Computed values

| Formula | Space group | Case | measured | Theory | Remark | Result |
|---|---|---|---|---|---|---|
| AuCo9In2 | No. 65 | under 6 GPa | - | LDA | - | density of states within about 0.4 eV of the Fermi level 1.516 states/eV per atom; spin polarisation near the Fermi level -71.22 %; largest spin moment on one atom 1.527 μB |
| titanium dioxide (TiO2) | No. 154 | - | TiO2 (P42/mnm): volume = 10.41 Å³/atom (diffraction) | SevenNet-l3i5 (machine-learned potential) | - | volume 20 Å³ per atom |
| Ga4P2AsSb | No. 25 | -2% equibiaxial strain in (100) | - | SevenNet-0+D3(BJ) (machine-learned potential) | - | volume 22 Å³ per atom |
| PdNi | No. 187 | +2.25% equibiaxial strain in (10-10), other strain components zero | - | LDA | - | density of states within about 0.2 eV of the Fermi level 2.060 states/eV per atom; mean Fermi velocity 2.080 10⁵ m/s; spin polarisation near the Fermi level -79.75 %; largest spin moment on one atom 0.810 μB |
| In2NSb | No. 166 | - | - | revPBE+D3(BJ) | doubtful: it includes the strain energy of another functional's geometry | formation energy 0.3 eV per atom |
| TaWS3Se | No. 156 | - | - | r2SCAN+D3(BJ) | - | lattice constant a 3.279 Å; lattice constant c 12.44 Å; density 7.742 g/cm³; mean distance to the nearest neighbour 2.456 Å |
| TaNbP2 | P-6m2 | at 8 GPa | - | PET-OMAD-S (machine-learned potential) | - | volume 15 Å³ per atom |
| PZT 50/50 (Pb2ZrTiO6) | No. 44 | - | - | r2SCAN | - | volume 14 Å³ per atom |
| La2PbTiO6 | No. 148 | - | - | r2SCAN0 | - | calculated band gap 4.0 eV |
| silicon carbide (SiC) | No. 194 | uniaxially strained by +2% along [11-20], zero transverse strain | - | PBE | - | density of states within about 0.2 eV of the Fermi level 0.110 states/eV per atom; energy relative to the unstrained cell 5.624 meV/atom; uniaxial stress, positive in tension 10.54 GPa |
| bismuth scandate (BiScO3) | No. 62 | - | - | AM05 | doubtful: it includes the strain energy of another functional's geometry | formation energy -2.4 eV per atom |
| orthorhombic indium monosulfide | No. 58 | - | - | PET-MAD-S 1.6 (machine-learned potential) | - | lowest optical phonon at the zone centre (negative if imaginary) 40.66 cm⁻¹ |
| La2BiAlO6 | No. 123 | - | - | PBE | doubtful: it includes the strain energy of another functional's geometry | formation energy -2.3 eV per atom |
| HgAgBrI | No. 156 | - | - | PBE+D3(BJ) | doubtful | density of states within about 0.4 eV of the Fermi level 0.530 states/eV per atom |
| Sb2TiAlO6 | No. 25 | - | - | LDA | doubtful: it relaxed to a cell whose proportions differ from the given one's by over 8% | volume 11 Å³ per atom |
| monoclinic ZrO2 | P21/c | +3% biaxial strain in the (001) plane | - | PBEsol | - | longest distance from Zr to its first shell of neighbours 2.317 Å; strain normal to the (001) plane -2.528 % |
| aluminum sulfide (Al2S3) | No. 167 | +3% equibiaxial strain in (0001), other strain components zero | - | SevenNet-l3i5 (machine-learned potential) | - | energy relative to the unstrained cell 21.56 meV/atom; mean in-plane stress, positive in tension 6.114 GPa |
| Li2Nb2O3Te3 | No. 146 | - | - | PBEsol | - | density of states within about 0.2 eV of the Fermi level 0.520 states/eV per atom |
| HfSi4Ge5 | No. 119 | - | - | r2SCAN | without LO-TO splitting | highest zone-center phonon frequency 396 cm⁻¹ |
| ordered Ga0.5Al0.5N | No. 156 | - | - | GW (G0W0@PBE) | - | calculated smallest direct gap 3.858 eV |
| MgZnTi2O6 | R3 | -0.5% biaxial strain in the (0001) plane | - | WC | - | calculated smallest direct gap 3.293 eV |
| ScBiAl2O6 | No. 146 | -1.6% [0001] uniaxial strain | - | PBE | - | mean electron effective mass 0.60 electron masses |
| manganese aluminum (MnAl) | No. 123 | - | - | PBE | - | Drude plasma energy (along c) 6.511 eV; resistivity times mean free path, ρλ (mean over directions) 9.659 10⁻¹⁶ Ω m²; resistivity times mean free path, ρλ (in the basal plane) 11.20 10⁻¹⁶ Ω m²; resistivity times mean free path, ρλ (along c) 7.576 10⁻¹⁶ Ω m² |
| α-NiS | P63/mmc | +1.5% uniaxial strain along [1-100] | - | PBE | - | mean transverse strain -0.613 % |